DFT results

[DFT-PBEsol] ZrTa2C3 in I4/mmm: lattice constant a = 3.190 Å, lattice constant c = 13.51 Å, density = 11.82 g/cm³, mean distance to the nearest neighbour = 2.226 Å
[PBE+D3] zinc-blende GaAs in F-43m, at 0.5 GPa: volume = 23.0 Å³/atom [observed: GaAs (F-43m) at ambient pressure: volume 22.59 Å³/atom (diffraction)]